Simulation summary

DFT (LDA) predicts that YSb (Immm, No. 71) has a volume of 27.8 Å³/atom. Experimentally, YSb (Fm-3m) has a volume of 29.28 Å³/atom (diffraction).
DFT-PBEsol predicts that GaSi₁₁N₁₆ (Pm, No. 6) (remark: doubtful: the moment doesn't fit the electron count, so bands are partly filled on this k-mesh) has a largest spin moment on one atom of 0.103 μB.
DFT-PBEsol predicts that corundum-type Ga₂O₃ (0001) (13.4 Å film) has a mean distance to the nearest neighbour of 1.895 Å, a distance between the film's outermost nuclei of 11.38 Å and a shortest distance between two atoms of 1.779 Å.
SevenNet-l3i5+D3(BJ) (machine-learned potential) predicts that Ba₂ZrPbO₆ (I4/m, No. 87) has an energy of formation of -2.57 eV/atom.
DFT-PBE predicts that the point defect V_{Au}⁰ (next to 4 Cd and 8 Ni) in Ni₃Au₂Cd₃ (Pmmm, No. 47) (32-atom cell) has a density of states within about 0.4 eV of the Fermi level of 0.653 states/eV per atom.
DFT-PBEsol predicts that O substituting for N in YInN2 (R-3m) (1 in 14) has a lattice constant a of 3.406 Å, a lattice constant c of 16.10 Å, a mean distance from the doped site to its 6 nearest neighbours of 2.438 Å and a change in volume per atom of 0.829 %.
DFT-PBE predicts that YSc₂AlN₄ (R3m, No. 160) has a lattice constant a of 3.204 Å, a lattice constant c of 31.13 Å, a density of 4.712 g/cm³, a mean distance to the nearest neighbour of 2.235 Å and a shortest distance between two atoms of 2.159 Å.
DFT-PBEsol predicts that a (0001) surface slab of SrCd₂P₂ (about 15 Å thick (on the ordered crystal's own axes), with Pb for the outermost Cd) has an electron affinity of 3.22 eV.
DFT (LDA) gives ordered Sn₀.₅Ge₀.₅Se (Pmc2₁, No. 26) a calculated band gap of 0.58 eV.
MACE-MPA-0 (machine-learned potential) gives the point defect Liᵢ⁰ in Ga₂AlN₃ (P6₃mc, No. 186) (48-atom cell, from the pure elements) a defect formation energy of 0.72 eV.
DFT-PBEsol gives W₃Ge₂Si₄ (100) (Fmm2, No. 42) (9.2 Å film) a surface energy of 2.31 J/m2.
DFT-PBE gives cubic SrF₂ (111) (Fm3̄m, No. 225) (16.6 Å film) a calculated smallest direct gap of 6.553 eV.
DFT-r2SCAN predicts that HfWCN (P3m1, No. 156) has a lattice constant a of 2.988 Å and a lattice constant c of 5.782 Å.
DFT-PBEsol gives the (010) surface of ZrRuP (Pnma) (5.8 Å film) a density of states within about 0.2 eV of the Fermi level of 0.670 states/eV per atom.
rev-vdW-DF2 gives the point defect Bi_{Te} (site 1 of 4) in ordered W₀.₅Mo₀.₅Te₂ (P3̄m1, No. 164) (1 in 24) a calculated widest gap near the Fermi level of 0.534 eV and a calculated gap between filled and empty levels of 0.000 eV.
DFT-PBEsol gives Au substituting for Pd in Co2Pd (P-6m2) (12.5% Au) a lattice constant a of 2.603 Å, a lattice constant c of 12.38 Å, a mean distance from the doped site to its 12 nearest neighbours of 2.627 Å and a change in volume per atom of 1.011 %.